Calculated properties

FeCs4O3 (P-1) by r²SCAN+U -> shear modulus 9 GPa, Young's modulus 24 GPa
GaHf3N2 (P63/mmc) by r2SCAN meta-GGA -> ωp,mid/ωp,max (principal values) 1, total solar absorptance of a smooth, flat surface 40 %, daylight transmittance at a film thickness of 10 nm 18 %, plasmonic quality factor −ε1/ε2 at 633 nm 0.10, reflectance R at λ = 633 nm 60 %, reflectance difference between polarizations at 633 nm 4 points
CoTlF5 (C2/c) by r2SCAN meta-GGA -> D_calc 5.92 g cm⁻³, energy relative to competing phases 24 meV/atom, E_coh 3.69 eV per atom
Ti3B4 (Immm) by r2SCAN meta-GGA -> electrical resistivity at 300 K 13.0 μΩ cm
Si3As2O9 (P63/m) by r2SCAN meta-GGA -> D_calc 3.30 g cm⁻³, energy relative to competing phases 33 meV/atom, E_coh 5.60 eV per atom
LaRhIn5 (P4/mmm), (112) surface by r2SCAN meta-GGA -> workfunction 3.94 eV
NdB (Cmcm) by anisotropic Eliashberg theory in r²SCAN -> anisotropic Eliashberg Tc (r2SCAN) 1.7 K
Ag2CdZn3In2S8 (P1) by Boltzmann equation in the hybrid HSE06 -> coherence fraction κC/κL at 300 K (HSE06, BTE) 2.96 %, HSE06 anisotropy ratio (max/min) of the lattice thermal conductivity at 300 K 1.17, smallest eigenvalue of the HSE06 κl tensor at 300 K 3.65 W/(m K), mean relative phonon linewidth at 300 K (HSE06) 1.7 %, mean phonon thermal conductivity at 300 K from Boltzmann transport with the HSE06 hybrid functional 3.89 W/(m K)
Co2CuGe2 (Pmma), (211) surface by r2SCAN meta-GGA -> workfunction 4.72 eV
AgZnGaTe3 (C2221) by r²SCAN+rVV10 -> D_calc 5.89 g cm⁻³, energy relative to competing phases 8 meV/atom, E_coh 2.94 eV per atom
Zn2BaO3 (Cmc21), temperature: 300 by HSE06 hybrid DFT -> lattice thermal conductivity along the c axis at 300 K (BTE, HSE06) 3.93 W/(m K)
ZrCa6Se8 (Fm-3m) by r2SCAN meta-GGA -> shear modulus 31 GPa, Young's modulus 76 GPa
Ca6Al2O (C2/m) by r2SCAN meta-GGA -> formation enthalpy -0.81 eV per atom
Zn2Ge3O8 (P4332) by r²SCAN0 -> V/N 10.4 Å³/atom [measured: volume = 10.65 Å³/atom (diffraction)]
ZnLiNaSe2 (P3m1) by r2SCAN meta-GGA -> calculated band gap 1.71 eV
Hf7ZrO16 (P-1) by r2SCAN meta-GGA -> V/N 11.6 Å³/atom
Ho4BBr5 (C2/m) by r²SCAN+rVV10 -> D_calc 6.79 g cm⁻³, energy relative to competing phases 2 meV/atom, electronic density of states at the Fermi level N(EF) 0.37 per eV per atom
Ni3Hf2 (I4/mmm) by r²SCAN+rVV10, for the best-conducting or the mean polarisation (remark: above a zero of ε1 at 1.62 eV that is too damped to count) -> lowest plasmon resonance energy (max-conductivity or avg. polarization) 12.56 eV
iridium dinitride (IrN2) (P21/c) by a fit to the RPA's screening (on r²SCAN's bands) -> inverse screening length 1.58 Å⁻¹
LS2 (Li2Si2O5) (Ccc2) by HSE06 hybrid DFT -> formation enthalpy -2.74 eV per atom [measured: formation enthalpy = -602.5 kcal/mol (298 K, crystalline, from the elements)]
LaYO2(O2) (Cm), temperature: 300 by HSE06 hybrid DFT -> lattice thermal conductivity along the c axis at 300 K (BTE, HSE06) 6.03 W/(m K)
SnBe2SiP4 (I-4) by phonons at Γ and the response to a field (r²SCAN) -> ε_static as supplied to AMSET 11.0, effective polar phonon energy 47 meV
zincblende aluminium antimonide by r²SCAN+rVV10 -> κ_lat along the a axis at 300 K from the phonon Boltzmann equation in r2SCAN 56.30 W/(m K), lattice contribution to the thermal conductivity along b at 300 K (Boltzmann transport, r2SCAN meta-GGA) 56.30 W/(m K), lattice thermal conductivity along the c axis at 300 K (BTE, r2SCAN) 56.30 W/(m K), mean free path above which phonons carry half of the heat at 300 K (Boltzmann transport, r²SCAN) 322.8 nm, Tr(κL)/3 of the isotopically pure material at 300 K (BTE, r2SCAN functional) 58.70 W/(m K), relative weight of four-phonon processes in the scattering of heat-conducting phonons at 300 K (r2SCAN Boltzmann transport) 21.2 % [measured: thermal conductivity = 0.57 W/(cm K) (300 K, lattice part), thermal conductivity = 60 W/(m K) (298 K, undoped)]
TiHfB4 (P6/mmm), (10-13) face by r2SCAN meta-GGA -> workfunction 4.18 eV
CsCl-type HgMn (Pm-3m) by r2SCAN meta-GGA -> formation enthalpy 0.04 eV per atom [measured: formation enthalpy = -1 kcal/mol, or -0.0217 eV/atom]
Cr4Cu3LaO12 (Im-3) by r²SCAN+U -> bulk modulus K 223 GPa
Fe7Ni2 (C2/m) by r2SCAN meta-GGA -> net spin moment 2.36 μB per atom
actinium dihydride (AcH2) (Fm-3m) by Eliashberg theory (on r²SCAN's linear response, with PBEsol's spin-orbit correction) -> linear specific heat coefficient γel (r2SCAN, incl. any SOC correction) 2.61 mJ/(mol K²), Tc (anisotropic Eliashberg, r2SCAN, any SOC correction included) 0.0 K, electron-phonon coupling constant 0.26, Tc (isotropic Migdal–Eliashberg) 0.0 K, product λ⟨ω²⟩ of EPC constant and mean square phonon frequency in r2SCAN, with any SOC correction 681 meV², logarithmic average phonon frequency ω_log in r2SCAN, including any spin-orbit correction 17.5 meV
Heusler ScNi2Sn (Fm-3m) by r²SCAN+rVV10, for the best-conducting or the mean polarisation (remark: above a zero of ε1 at 1.00 eV that is too damped to count) -> lowest plasmon resonance energy (max-conductivity or avg. polarization) 14.62 eV
CaPdIn4 (Cmcm), (150) surface by r2SCAN meta-GGA -> workfunction 3.90 eV
Na2HgO2 (I4/mmm) by r2SCAN meta-GGA -> shear modulus 25 GPa, Young's modulus 64 GPa
Mo2Zr2C3 (R-3m) by r2SCAN meta-GGA -> avg. imaginary dielectric constant from band-to-band transitions (800–2500 nm) 27.0, average 700–1350 nm optical absorption per particle volume for a small spherical nanoparticle in water 6.9 μm² per μm³, average 400–700 nm optical absorption per particle volume for a small spherical nanoparticle in water 12.1 μm² per μm³